At the r2SCAN meta-GGA level, CdBeSi2N4 [I-4] shows a bulk elastic modulus of 203 GPa.
According to r2SCAN meta-GGA, Mg2InAsN4 [Pmn2_1] has a bulk elastic modulus of 143 GPa.
According to r2SCAN+rVV10, La2Pt4ZnSi3 [P-4m2] has a bulk elastic modulus of 152 GPa.
According to r2SCAN+rVV10, Ta6ReAu [Pm-3] has a bulk elastic modulus of 243 GPa.
At the r2SCAN+rVV10 level, Nb2PtTe6 [C2/m] shows a bulk elastic modulus of 33 GPa.
At the r2SCAN+rVV10 level, full-Heusler LiRhGa2 shows a bulk elastic modulus of 131 GPa.
At the r2SCAN meta-GGA level, YMo16O44 [R-3] shows a bulk elastic modulus of 40 GPa.
According to r2SCAN meta-GGA, Be15VO16 [P1] has a bulk elastic modulus of 213 GPa.
At the r2SCAN+rVV10 level, brannerite-type ZnV2O6 shows a bulk elastic modulus of 103 GPa. Measurements on it find a bulk modulus of 129 GPa (monoclinic ambient phase, 300 K, high-pressure synchrotron powder XRD).
At the r2SCAN+rVV10 level, BiInO3 [Pna21] shows a bulk elastic modulus of 111 GPa.
According to r2SCAN+rVV10, K2TeCl4 [I4/mmm] has a bulk elastic modulus of 16 GPa.
At the r2SCAN meta-GGA level, Ta3W6Mo [P4/mmm] shows a bulk elastic modulus of 281 GPa.
At the r2SCAN meta-GGA level, W5Mo4 [I4/mmm] shows a bulk elastic modulus of 300 GPa.
At the r2SCAN meta-GGA level, Hf4CuSi4 [C2/m] shows a bulk elastic modulus of 161 GPa.
At the r2SCAN+rVV10 level, Zn2Sn2As3N [C2] shows a bulk elastic modulus of 78 GPa.
At the r2SCAN meta-GGA level, MgHfO3 [R-3] shows a bulk elastic modulus of 161 GPa.
At the DFT (PBEsol) level, rutile-type RhO2 shows a bulk elastic modulus of 268 GPa.
At the r2SCAN+U level, La11V4O26 [P-1] shows a bulk elastic modulus of 94 GPa.
According to r2SCAN meta-GGA, La3NiIr2 [Pnma] has a bulk elastic modulus of 69 GPa.
According to r2SCAN meta-GGA, UNi2Si2 [I4/mmm] has a bulk elastic modulus of 147 GPa.
According to r2SCAN meta-GGA, W2B [I4/mcm] has a bulk elastic modulus of 349 GPa.
According to r2SCAN+rVV10, PbGeS2 [P2_1/m] has a bulk elastic modulus of 33 GPa.
At the r2SCAN+rVV10 level, La4Ga2O9 cuspidine shows a bulk elastic modulus of 117 GPa.
At the r2SCAN meta-GGA level, CaNi3Al2 [Cmmm] shows a bulk elastic modulus of 116 GPa.